{"formula": "MgZrZn₂ intermetallic", "sg": "Fm3̄m", "xc": "HSEsol", "calculated band gap [eV]": 0.00}
{"formula": "Ni₂AuCuSn₄ intermetallic", "sg": "P3̄m1", "case": "(101̄0) face, film 10.5 angstroms in thickness", "xc": "PBEsol", "calculated band gap [eV]": 0.00}
{"formula": "(110)-oriented ordered TiIn₀.₅Al₀.₅ surface", "sg": "P4/mmm", "case": "film 4.1 angstroms in thickness", "xc": "v2-sregTM", "calculated band gap [eV]": 0.00}
{"formula": "Ca2CdAs2", "sg": "Cmc21", "xc": "HSEsol", "calculated band gap [eV]": 1.51, "expt.": "band gap = 1.0 eV (UV/vis absorption)"}
{"formula": "VPd6Au2", "sg": "C2/m", "xc": "HSE06", "calculated band gap [eV]": 0.00}
{"formula": "InAlSeS", "sg": "Cm", "xc": "MS2", "calculated band gap [eV]": 0.00}
{"formula": "Y3Pt2Ni", "sg": "P21/m", "case": "(100) surface, 10.9 Å film", "xc": "HISS", "calculated band gap [eV]": 0.00}
{"formula": "Hf3ZrCN2", "sg": "R3m", "xc": "r2SCAN+SOC", "calculated band gap [eV]": 0.00}
{"formula": "Zr2PdAl", "sg": "P4/mmm", "case": "(110) surface, 4.2 Å film", "xc": "HSE06", "calculated band gap [eV]": 0.00}
{"formula": "YVO4", "sg": "I41/amd", "xc": "r²SCAN", "calculated band gap [eV]": 3.30, "expt.": "band gap = 3.8 eV (zircon, single crystal, optical absorption and reflectance)"}
{"formula": "TiNb₂CN₂", "sg": "I4/mmm", "xc": "HISS", "calculated band gap [eV]": 0.00}
{"formula": "CuPdBiSe3", "sg": "P212121", "case": "(001) surface, 6.7 Å film", "xc": "HSE06", "calculated band gap [eV]": 1.49}